Calculated properties

formula  space group  case  functional  computed bandgap energy [eV]  lab value
SiC  P3m1  +2% uniaxial strain along [1-100], other dimensions held  DFT-r2SCAN  2.01  unstrained SiC (6H, P63mc): band gap = 3.0 eV (300 K)
MnFe2Si3 (manganese iron silicide)  Cmmm  -  HSE12s  0.00  -
C4H9NO2Te  P-1  -  r2SCAN+D3(BJ)-ATM  2.77  -
MgSc2Se2Te2  C2  -  DFT-HSE06  2.25  -
monoclinic BaBiO3  C2/m  at 3 GPa  HISS  1.50  -
Mg-Zr compound Mg5Zr3  I4/mmm  -  MS-PBEl  0.00  -
Sc3Ga2Al2N7 (scandium gallium aluminum nitride)  R3m  cell parameters taken from Sc3In2Al2N7  r2SCAN+D3(BJ)-ATM  1.17  -
rhombohedral S  R-3  -  evGW@r2SCAN  4.69  S (native sulfur, Fddd): band gap = 2.6 eV (approximate)
Mo-Au-Ni compound MoAu3Ni  C2/c  -  DFT-PBEsol  0.00  -
Pb2SSe2Sn  Imm2  -  DFT-HSE06  0.34  -
GeLa4Si3  Pmm2  -  DFT-HSE06  0.00  -
Cr2B  Fddd  +1.5% uniaxial strain along [100]  r2SCAN+rVV10  0.00  unstrained Cr2B (Fddd): band gap = 0 eV (a metal, no gap)